First-principles data

- cubic Co2VGa in No. 225: AM05 formation energy -0.34 eV per atom; vs measured: formation enthalpy = -113 kJ/mol (at 298 K, by direct synthesis calorimetry)
- GdAg2 in I4/mmm: r2SCANh formation energy -0.24 eV per atom
- palmierite-type Ba3V2O8: vdW-DF2 formation energy -3.25 eV per atom
- skutterudite CoSb3: r2SCAN+D4 formation energy -0.15 eV per atom; vs measured: formation enthalpy = -15 kcal/mol (298 K)
- α-Zn3P2: HSE06+D3 formation energy -0.23 eV per atom; vs measured: formation enthalpy = -159 kJ/mol (298 K, relative to white phosphorus)
- cubic SrTiO3 in Pm-3m: revPBE+D3 formation energy -3.14 eV per atom; vs measured: formation enthalpy = -397 kcal/mol, or -3.44 eV/atom (perovskite, 298 K)
- cubic Pd3Pb in No. 221: vdW-DF2 formation energy -0.22 eV per atom; vs measured: formation enthalpy = -118.4 kJ/mol, or -0.3068 eV/atom (high-temperature direct synthesis calorimetry)
- orthorhombic SrMgSnSe4 in No. 43: B3LYP formation energy -1.29 eV per atom
- CsCl-type LuPd in Pm-3m: PBE+D3 formation energy -0.90 eV per atom
- L12 TiRh3: HSE06 formation energy -0.79 eV per atom
- rhombohedral K3B6O10Br in No. 160: optB86b-vdW formation energy -2.48 eV per atom
- zinc blende MnS: r2SCANh formation energy -1.25 eV per atom; vs measured: formation enthalpy = -47.6 kcal/mol (β, sphalerite, 298 K)